Computed values

With r2SCAN meta-GGA, we obtain for F14 K4 Sb2 Sn1 [P-1] a mean Bader basin volume (K) of 19.0 Å³, a mean Bader basin volume (Sn) of 9.3 Å³, a mean Bader basin volume (Sb) of 19.8 Å³ and a mean Bader basin volume (F) of 15.4 Å³. Calculations on Ac3 B2 Li1 O8 [P-3m1] with r²SCAN shifted to the HSE06 gap yield a refractive index at long wavelengths of 1.95, an electronic permittivity of 3.79, a refractive index at 589 nm of 1.97, a birefringence at long wavelengths of 0.037, a birefringence at 589 nm of 0.039 and a Abbe number of 55. Calculations on Li$_{2}$ZrSe$_{3}$ (lithium zirconium selenide) [C2/m] with r2SCAN meta-GGA yield a mean electron mass of 0.60 electron masses. With r2SCAN meta-GGA, we obtain for intermetallic La$_{2}$Co$_{3}$ [Fdd2] a nearest neighbours (Co–Co) of 2.33 Å and a nearest neighbours (La–Co) of 2.83 Å. Calculations on C$_{14}$H$_{18}$Cl$_{4}$MoN$_{2}$ [C2/m] with r²SCAN+rVV10 yield an effective density of valence states at 300 K of 3.3e+20 per cm³, a distance to the next valence band of its spin of 0.01 eV and a distance to the valence top of the other spin of 1.32 eV. Calculations on RbPdPaS3 [Cmcm] with HSE06 hybrid DFT yield a calculated band gap of 1.59 eV. With r2SCAN meta-GGA, we obtain for Tb3Cu4Si4 [Immm] a volume of 16.8 Å³ per atom. As measured, it has a volume of 16.72 Å³/atom (diffraction). Calculations on La$_{2}$Co$_{2}$Si (lanthanum cobalt silicide) [C2/c] with r2SCAN meta-GGA (remark: metallic, and in good metals electrons carry most of the heat) yield a bulk over shear modulus of 2.99, a longitudinal sound speed of 3.94 km/s, a transverse sound speed of 1.89 km/s, a mean sound speed of 2.13 km/s, a Debye temperature of 235 K and a minimum lattice thermal conductivity of 0.59 W/(m K). With r2SCAN meta-GGA, we obtain for intermetallic BaAg$_{7}$Zn$_{5}$ [Imm2] a mean Bader charge (Ba) of 1.23 e, a mean Bader charge (Ag) of -0.23 e and a mean Bader charge (Zn) of 0.07 e. With r²SCAN+rVV10, we obtain for Br4 I1 Li1 Sn2 [C2/m] an energy of formation of -0.98 eV per atom. Calculations on Au1 Cl8 Te1 [P-1] with r²SCAN+rVV10 yield a field gradient Vzz (Te) of -22.9 ×10²¹ V/m² and a field gradient's asymmetry (Te) of 0.09. With r2SCAN meta-GGA, we obtain for La$_{2}$PdCu$_{3}$As$_{4}$ (lanthanum palladium copper arsenide) [P-4m2] a density of 7.77 g/cm³. Calculations on CaYbBr$_{4}$ (calcium ytterbium bromide) [Cmmm] with r²SCAN + spin-orbit coupling yield a valence spin splitting of 0.00 meV, a valence spin splitting coefficient α of 0.00 eV Å, a conduction spin splitting of 0.00 meV and a conduction spin splitting coefficient α of 0.00 eV Å. With r2SCAN meta-GGA, we obtain for TlCaBiO$_{4}$ (thallium calcium bismuth oxide) [Imma] an electron mass (along a) of 0.61 m_e, an electron mass (along b) of 1.1 m_e and an electron mass (along c) of 1.1 m_e. Calculations on Cl8 H2 K1 Te1 [P-1] with r²SCAN+rVV10 yield an energy of formation of -0.92 eV per atom. Calculations on KVCl$_{5}$ (potassium vanadium chloride) [Imm2] with r²SCAN+U+rVV10 yield a mean Bader basin volume (K) of 23.0 Å³, a mean Bader basin volume (V) of 8.9 Å³ and a mean Bader basin volume (Cl) of 33.0 Å³. With r2SCAN meta-GGA, we obtain for Cr6CN3 [R3] a field gradient Vzz (C) of -0.23 ×10²¹ V/m² and a field gradient's asymmetry (C) of 0.83. With r2SCAN meta-GGA, we obtain for Na$_{2}$UN$_{3}$ (sodium uranium nitride) [C2/m] a distance to the next valence band of 0.17 eV. With HSE06 hybrid DFT, we obtain for Ba1 Cu4 O8 Sr1 Y1 [Amm2] a calculated band gap of 0.00 eV. Calculations on Br1 Er1 O1 [P4/nmm] with r²SCAN+rVV10 yield a hole mass (in the ab plane) of 2.2 m_e and a hole mass (along c) of 1.1 m_e. With r²SCAN+rVV10, we obtain for Cl1 Hf1 S2 Tl1 [P2$_{1}$/m] a calculated least direct gap with spin-orbit coupling of 1.65 eV. Calculations on intermetallic TaNb$_{14}$Ga [P4/mmm] with r2SCAN meta-GGA yield an electrons per atom (filled shells, Ta 5d) of 3.9, a band centre from the Fermi level (filled shells, Ta 5d) of -1.76 eV, an electrons per atom (filled shells, Nb 4d) of 4.2, a band centre from the Fermi level (filled shells, Nb 4d) of -1.74 eV, an electrons per atom (filled shells, Ga 4s) of 1.1 and a band centre from the Fermi level (filled shells, Ga 4s) of -7.07 eV. With r2SCAN meta-GGA, we obtain for In1 N2 P1 Ti4 [P-6m2] a nearest neighbours (Ti–N) of 2.09 Å, a nearest neighbours (Ti–P) of 2.47 Å and a nearest neighbours (Ti–In) of 2.98 Å. Calculations on Rh3Zn7 [C2/m] with r2SCAN meta-GGA yield a mean Bader basin volume (Rh) of 17.2 Å³ and a mean Bader basin volume (Zn) of 11.9 Å³.